rhombohedral CrF3 (R-3c, no. 167) by r²SCAN → lattice constant a 4.913 Å, lattice constant c 13.293 Å [experimental value: a = 4.989, c = 13.219 Å (VF3 type)]
rocksalt NaI by HSEsol → lattice constant a 6.403 Å [experimental value: a = 6.47 Å (fcc, 298 K)]
orthorhombic IrCaO3 (Cmcm, no. 63) by optB88-vdW → formation energy -1.98 eV/atom
tetragonal CoLaGe3 (I4mm, no. 107) by BLYP → formation energy -0.48 eV/atom
rocksalt VO (Fm-3m, no. 225), on the r2SCAN+U structure by G0W0@r2SCAN+U → calculated least direct gap 3.19 eV
tetragonal Mn2BaSb2 (I4/mmm, no. 139) by GGA-PBE → lattice constant a 4.381 Å, lattice constant c 14.120 Å [experimental value: a = 4.397, c = 14.33 Å (tetragonal ThCr2Si2-type, single crystal, 300 K, single-crystal XRD)]
FeB-type MnB by HSE06+D3 → lattice constant a 5.769 Å, lattice constant b 2.920 Å, lattice constant c 4.231 Å [experimental value: a = 5.56, b = 2.977, c = 4.145 Å (diffraction, on the paper's own axes)]
3R-CrCuO2 by r²SCAN → elastic constant C33 498 GPa, elastic constant C44 32.3 GPa, elastic constant C66 76.8 GPa [experimental value: C33 470 GPa (experimental value quoted from Aktas et al.)]
cubic Laves phase Fe2Lu by r2SCAN+D3 → lattice constant a 7.172 Å [experimental value: a = 7.222 Å (C15 Cu2Mg type)]
PtAs2 (Pa-3) by GGA-PBE → calculated band gap 0.06 eV [experimental value: band gap 0.5 eV]
rhombohedral B4C (R-3m, no. 166) by RPBE → static dielectric constant 9.2 [experimental value: static permittivity 10 (rhombohedral)]
Ba2BiInS5 (Cmc21), on the r2SCAN+rVV10 structure by DD-RSH-CAM with spin-orbit coupling → calculated band gap 2.40 eV [experimental value: band gap 1.55 eV]
rock-salt EuSe (Fm-3m) by PBE0 → electronic permittivity 5.87 [experimental value: electronic permittivity 5]
rhombohedral Fe2LuO4 (R-3m, no. 166) by HSE06+D3 (remark: D3 may have made this false; in its own antiferromagnetic order) → magnetic moment 0.00 μB/atom [experimental value: saturation moment per atom 0.4143 μB (charge-ordered layered rhombohedral-derived, magnetisation)]
trigonal HfCs2F6 (P-3m1, no. 164) by HSEsol → lattice constant a 6.337 Å, lattice constant c 4.974 Å [experimental value: a = 6.39, c = 5 Å (hexagonal, powder, X-ray diffraction card)]
hexagonal Fe2Se3O9 (P63/m, no. 176) by HSE → formation energy -1.10 eV/atom [experimental value: Fe2Se3O9 (phase not stated): formation enthalpy -1706.2 kJ/mol (298 K)]